Computed values

Q: What does HSE06 hybrid DFT give for Fe₆TiGe₄Si₂ (P6/mmm) (remark: doubtful: this method may have relaxed the cell to another structure than the given one)?
A: The formation energy per atom is -0.11 eV atom⁻¹.

Task: estimate the DFT (PBEsol) result for La3Ru2Ga3 (C2/m).
Answer: formation energy per atom -0.49 eV atom⁻¹

Q: What does r2SCAN meta-GGA give for InZnCuSe₃ (Cm)?
A: The formation energy per atom is -0.62 eV atom⁻¹.

Q: What does r2SCAN meta-GGA give for Ga₃NSb₂ (P3m1)?
A: The formation energy per atom is 0.12 eV atom⁻¹.

As measured, ZnAs2 (P21/c) has a formation enthalpy of -73.61 kJ/mol (emf of a molten-salt cell).
Task: estimate the DFT-LDA result for ZnAs₂ (Pna2₁) (remark: doubtful: it includes the strain energy of another functional's geometry).
Answer: formation energy per atom -0.08 eV atom⁻¹

Q: What does DFT (PBEsol) give for AlScRb₂F₄Cl₄ (I4/mmm)?
A: The formation energy per atom is -2.78 eV atom⁻¹.

Task: estimate the DFT (PBEsol) result for Ni₄PtCo₃ (P4/mmm).
Answer: formation energy per atom 0.02 eV atom⁻¹

Task: estimate the SevenNet-0 (machine-learned potential) result for PtNi₇ (P4/mmm).
Answer: formation energy per atom -0.01 eV atom⁻¹

Q: What does r2SCAN+rVV10 give for Sn₂InPd₄Sb (I4/mmm)?
A: The formation energy per atom is -0.25 eV atom⁻¹.

Task: estimate the DFT-LDA result for NbS (P63/mmc) (started as wurtzite).
Answer: formation energy per atom -0.69 eV atom⁻¹

Q: What does r2SCAN meta-GGA give for MoTi₃C₃N (R3m)?
A: The formation energy per atom is -1.05 eV atom⁻¹.

Task: estimate the r2SCAN meta-GGA result for NiCs₂Cl₅ (P4/mmm).
Answer: formation energy per atom -1.59 eV atom⁻¹

Q: What does MACE-MPA-0 (machine-learned potential) give for In₂Pd₄GdMg (R3̄m)?
A: The formation energy per atom is -0.71 eV atom⁻¹.

Q: What does DFT (PBEsol) give for HgSbSe₂I (C2/m)?
A: The formation energy per atom is -0.30 eV atom⁻¹.

Task: estimate the SevenNet-l3i5 (machine-learned potential) result for Hg₅Se₃Te₂ (Imm2).
Answer: formation energy per atom -0.19 eV atom⁻¹

Task: estimate the DFT-LDA result for CuKRb₂Cs₂As₂ (R3̄m) (remark: doubtful: it includes the strain energy of another functional's geometry).
Answer: formation energy per atom -0.39 eV atom⁻¹

Task: estimate the r2SCAN meta-GGA result for AlAgOSe (P4/nmm) (remark: doubtful: it includes the strain energy of another functional's geometry).
Answer: formation energy per atom -1.12 eV atom⁻¹

Q: What does optPBE-vdW give for BiInS₂ (R3̄m)?
A: The formation energy per atom is -0.50 eV atom⁻¹.

Task: estimate the r2SCAN meta-GGA result for Mg3AlSn4 (Pmmm).
Answer: formation energy per atom 0.02 eV atom⁻¹

Task: estimate the r2SCAN+rVV10 result for SnVZrSe₆ (P3m1).
Answer: formation energy per atom -0.90 eV atom⁻¹

Q: What does OFR2 give for La2Pd4Al3Si (P-4m2) (remark: doubtful: it includes the strain energy of another functional's geometry)?
A: The formation energy per atom is -0.87 eV atom⁻¹.

Q: What does r2SCAN meta-GGA give for Fe₂MnSiGe (Pmm2)?
A: The formation energy per atom is -0.10 eV atom⁻¹.

Task: estimate the SevenNet-0 (machine-learned potential) result for AgOsSc₂ (P4/mmm).
Answer: formation energy per atom -0.45 eV atom⁻¹

Q: What does rVV10 give for PtSnZrSe₆ (P3m1)?
A: The formation energy per atom is -0.65 eV atom⁻¹.